Simulation summary

| Crystal | Symmetry | System | experiment | Functional | Remark | Result |
|---|---|---|---|---|---|---|
| Hg2K | - | slab cut parallel to the (110) plane, about 11 Å thick | - | GGA-PBEsol | doubtful | electronic density of states near the Fermi level (within about 0.2 eV) 0.454 states/eV per atom |
| monoclinic In2Ni3Sb2 | C2/m | (001) surface, 5.1 Å film | - | r²SCAN | doubtful: it includes the strain energy of another functional's geometry | surface energy γ 0.87 J m-2 |
| cubic double perovskite NbYBa2O6 | - | (110) surface, 12.0 Å film | bulk NbYBa2O6 (Fm-3m): band gap 3.8 eV (powder, diffuse reflectance) | r²SCAN | - | calculated band gap 2.97 eV |
| monoclinic ordered Ge0.5Si0.5O2 | P21/c | V_Si^{0} center, 36-atom cell | - | r²SCAN | - | total spin magnetic moment of the cell 3.928 Bohr magnetons; largest atomic spin magnetic moment 0.488 Bohr magnetons |
| GeSe | - | V_Ge^{0} center in a sheet, 36-atom cell, Se-rich | - | GGA-PBEsol | - | formation energy E_f 0.50 eV |
| orthorhombic MoB4 | Immm | (110) surface, 12.6 Å film | - | GGA-PBE | - | work function φ 5.04 eV |
| trigonal MgGeN2 | P3m1 | (11-20) surface, 6.5 Å film | - | PBE+D3(BJ) | doubtful: it includes the strain energy of another functional's geometry | surface energy γ 1.49 J m-2 |
| orthorhombic Ga2NAs | Pmn21 | (100) surface, 7.1 Å film | - | r²SCAN | - | CBM depth below vacuum 3.90 eV |
| trigonal AlSi11Ge12 | P3m1 | - | - | GGA-PBE | - | calculated largest gap near E_F 0.385 eV; calculated HOMO-LUMO gap 0.000 eV |
| rhombohedral W2MoN3 | R32 | V_Mo^{0} center, 24-atom cell | - | revTPSS | - | electronic density of states near the Fermi level (within about 0.4 eV) 0.428 states/eV per atom |
| monoclinic Pb6S3SeTe2 | C2/m | (100) surface, 6.6 Å film | - | HSE | doubtful: the step to a band edge, which was taken from another method's bands, may not hold here | calculated band gap 0.49 eV |
| TaNbC | P3m1 | - | - | PET-MAD-S 1.6 (machine-learned potential) | without LO-TO splitting | top zone-centre optical mode 603 cm⁻¹ |
| Ti2HfCN2 | I4/mmm | neutral Ti vacancy, 30-atom cell, from the pure elements | - | GGA-PBE | doubtful: it includes the strain energy of another functional's geometry | formation energy E_f 3.59 eV |
| CdBe3SSe3 | R3m | Sb substituting for S, 1 in 4 | - | rev-vdW-DF2 | - | largest atomic spin magnetic moment 0.202 Bohr magnetons |
| t-Te | - | Se_Te center, 1 in 27 | - | GGA-PBEsol | - | a-axis lattice constant 4.309 Å; c 5.930 Å; doped-site bond distance d_avg, averaged over the 2 nearest neighbours 2.700 Å; relative variation of the volume per atom -0.897 % |
| trigonal ordered In0.5Al0.5P0.5As0.5 | P3m1 | - | - | SevenNet-0 (machine-learned potential) | - | arithmetic mean of the Voigt and Reuss shear moduli 26.40 GPa; Young's modulus E in the Hill approximation 69.79 GPa; elastic constant C11 101.1 GPa; elastic constant C12 50.46 GPa; elastic constant C13 42.77 GPa; elastic constant C33 113.6 GPa |